Computed values

Within PBE0+SOC, PbAuF₅ (P1̄) (remark: without LO-TO splitting) is found to have a maximum zone-center phonon frequency (no LO-TO splitting) of 588 1/cm. Within r²SCAN+D3(BJ), Hf2VSe4Te2 (Cm) is found to have a formation energy from the elements of -1.13 eV/atom. When ZnSe (F-43m) is measured, the bulk modulus is 61.8 GPa. Within r2SCAN, ZnSe (R3m) is found to have a bulk modulus B of 65 GPa. Experiment gives YTaO4 (P2/c) an optical gap of 5.1 eV (at an unstated temperature, from absorption and luminescence, on a powder). M'-YTaO4 (P2/c) (+1.2% shear strain between [010] and [001]) was studied in DD-r²SCANH, where its calculated VBM–CBM gap equals 6.67 eV. Within r2SCAN, Ta₄Mo₃ (C2/m) (-1% equibiaxial strain in (001)) is found to have an electronic density of states near the Fermi level (within about 0.2 eV) of 0.684 states/eV per atom, an energy difference ΔE with respect to the unstrained lattice of 4.069 meV/atom and an average in-plane stress (σxx + σyy)/2 (tensile > 0) of -3.693 GPa. Within PBEsol, CdZn₃SnO₆ (R3m) is found to have a cell volume per atom of 12.6 A^3/atom. Within HSE06, ordered Sn₀.₅Si₀.₂₅Ge₀.₂₅O₂ (Pmma) is found to have a cell volume per atom of 10.2 A^3/atom. Within HSE06, SrCuCrS3 (P21/m) (spins parallel) is found to have a total magnetic moment per atom of 0.50 μ_B/atom. Pt₇Ni (Fm3̄m) (ferromagnetic order) was studied in BEEF-vdW, where its electronic density of states near the Fermi level (within about 0.4 eV) equals 1.427 states/eV per atom, its spin polarization near the Fermi level equals -23.43 % and its largest on-site spin moment equals 0.900 μB. Cu₃AgGa₂Al₂Te₈ (C2) (+0.8% equibiaxial strain in (001)) was studied in HSE06, where its cell volume per atom equals 28.8 A^3/atom. Within r2SCAN, CrZr2NbN4 (C2/m) is found to have an electronic density of states near the Fermi level (within about 0.2 eV) of 0.393 states/eV per atom, a spin polarization near the Fermi level of 17.66 % and a largest on-site spin moment of 2.423 μB. Within r²SCAN+rVV10, SrCaS2O8 (R-3) is found to have a me* of 0.48 m_e. YGa (Cmcm) was studied in BEEF-vdW, where its calculated VBM–CBM gap equals 0.00 eV. Within r2SCAN, PtFe₆Ni₇ (P4/mmm) (pressure: 1.5 GPa) is found to have an electronic density of states near the Fermi level (within about 0.4 eV) of 0.733 states/eV per atom, a spin polarization near the Fermi level of -57.00 % and a largest on-site spin moment of 2.965 μB. C4H6 (C2/m) was studied in SCAN0, where its calculated VBM–CBM gap equals 6.97 eV. CePtPO (P4/nmm) was studied in r2SCAN, where its formation energy from the elements equals -2.07 eV/atom. Within r2SCAN, Pt₅CuP (P4/mmm) is found to have an electronic density of states near the Fermi level (within about 0.2 eV) of 0.734 states/eV per atom. RuNiAl₂ (P4/mmm) was studied in r²SCAN+rVV10, where its cell volume per atom equals 12.5 A^3/atom. Within PBEsol, ordered Mg₀.₅Zn₀.₅SnP₂O₈ (C2/m) is found to have a formation energy from the elements of -2.13 eV/atom. LaY₄ (R3̄m) was studied in PET-OMat-S (machine-learned potential), where its second-order elastic constant C44 equals 15.72 GPa, its ν (Hill average) equals 0.280, its polycrystalline longitudinal sound velocity equals 3.389 km/s, its polycrystalline transverse sound velocity equals 1.874 km/s and its Debye temperature ΘD from the average sound velocity equals 193.1 K. Within PBEsol, CsHgNO3Cl2 (P63/mmc) is found to have a cell volume per atom of 21.7 A^3/atom. Within r²SCAN+rVV10, Ti₁₂CO₃N₂ (Cmm2) is found to have an electronic density of states near the Fermi level (within about 0.4 eV) of 0.511 states/eV per atom. Within r2SCAN, AuCu₅ (Pmmn) is found to have a cell volume per atom of 12.6 A^3/atom. YF₃ (Pmmn) was studied in HSE06, where its calculated minimum direct energy gap equals 9.173 eV. Sc₃BiO₇ (Cmcm) was studied in PBEsol, where its formation energy from the elements equals -2.67 eV/atom. Zr₂ScFe₂Cu (I4mm) (+3.6% equibiaxial strain in (110)) was studied in r2SCAN, where its strain perpendicular to the (110) plane equals -2.154 %. AgInGa₅ (P4/mmm) (+1.2% equibiaxial strain in (110)) was studied in PBEsol, where its electronic density of states near the Fermi level (within about 0.2 eV) equals 0.361 states/eV per atom and its average in-plane stress (σxx + σyy)/2 (tensile > 0) equals -0.098 GPa. Within r2SCAN, HfAuZn4 (P6/mmm) (-2.4% uniaxial strain along [0001]) is found to have a mean transverse strain ε_trans of 0.628 %. C3S2 (Cmce) was studied in r²SCAN+D3(BJ), where its lattice constant a equals 6.166 Å, its length of lattice vector b equals 5.153 Å, its lattice parameter c equals 13.03 Å, its theoretical density equals 1.607 g cm⁻³ and its average nearest-neighbour interatomic distance equals 1.384 Å. In experiments on PbO (P4/nmm), the band gap is 1.94 eV (300 K, optical absorption). Within HISS, alpha-PbO (P4/nmm) is found to have a calculated VBM–CBM gap of 2.15 eV. SnV2Te4 (C2/m) was studied in BEEF-vdW, where its electronic density of states near the Fermi level (within about 0.2 eV) equals 0.551 states/eV per atom. Within r2SCAN, ordered PuSe₀.₂₅S₀.₇₅ (Pm3̄m) (+0.8% equibiaxial strain in (001)) is found to have an electronic density of states near the Fermi level (within about 0.2 eV) of 1.736 states/eV per atom, a spin polarization near the Fermi level of 83.78 %, a largest on-site spin moment of 5.461 μB, an energy difference ΔE with respect to the unstrained lattice of -49.93 meV/atom and an average in-plane stress (σxx + σyy)/2 (tensile > 0) of 0.867 GPa.